DFT results

compound, symmetry, theory, result, observed
MoCaSr2O6, No. 146, r2SCAN meta-GGA, formation energy -2.85 eV atom⁻¹, -
Ti2Lu2BS3, No. 164, GGA-PBE, crystal density 6.96 g cm⁻³; E_hull (compound itself excluded from the hull) 130 meV atom⁻¹; cohesive energy (E_coh) 5.67 eV atom⁻¹; D(EF) 0.42 per eV per atom, -
Mn2Hg3Se5, No. 119, r²SCAN+rVV10, V/N 27.1 Å3/atom, -
FeAsO4, I-4, r²SCAN+U, formation energy -1.50 eV atom⁻¹, "FeAsO4 (P21/c): formation enthalpy = -899 kJ/mol (298.15 K, calorimetry)"
NiSc5Si4, No. 63, GGA-PBE, V/N 18.1 Å3/atom, -
BaLaCo2O6, P42/mmc, r2SCAN meta-GGA, magnetic moment 0.50 μ_B/atom, "Ba0.5La0.5CoO3 (P4/mmm): saturation moment per atom = 0.4 μB (5 K, SQUID magnetometry)"
PdSeCl, No. 12, r²SCAN+rVV10, formation energy -0.53 eV atom⁻¹, -
Cd2AgRhH2, No. 123, r2SCAN meta-GGA, V/N 13.0 Å3/atom, -
Rb2In3Sb3Te, Cm, r²SCAN+rVV10, V/N 37.3 Å3/atom, -
IrBiSe, No. 164, r²SCAN+rVV10, V/N 24.9 Å3/atom, -
PdTeI, No. 131, rev-vdW-DF2, crystal density 6.78 g cm⁻³; E_hull (compound itself excluded from the hull) -23 meV atom⁻¹; D(EF) 0.37 per eV per atom, -
CoAlO4H2, No. 11, r²SCAN+rVV10, V/N 7.1 Å3/atom, -
LiKS, No. 129, r²SCANh, formation energy -1.45 eV atom⁻¹, -
Th2NbO5, I4/m, r2SCAN meta-GGA, crystal density 9.13 g cm⁻³; E_hull (compound itself excluded from the hull) 145 meV atom⁻¹; cohesive energy (E_coh) 7.62 eV atom⁻¹, -
NiTiS3, R-3, r2SCAN meta-GGA, magnetic moment 0.00 μ_B/atom, -
Ir2Lu3, No. 148, r2SCAN meta-GGA, magnetic moment 0.00 μ_B/atom, -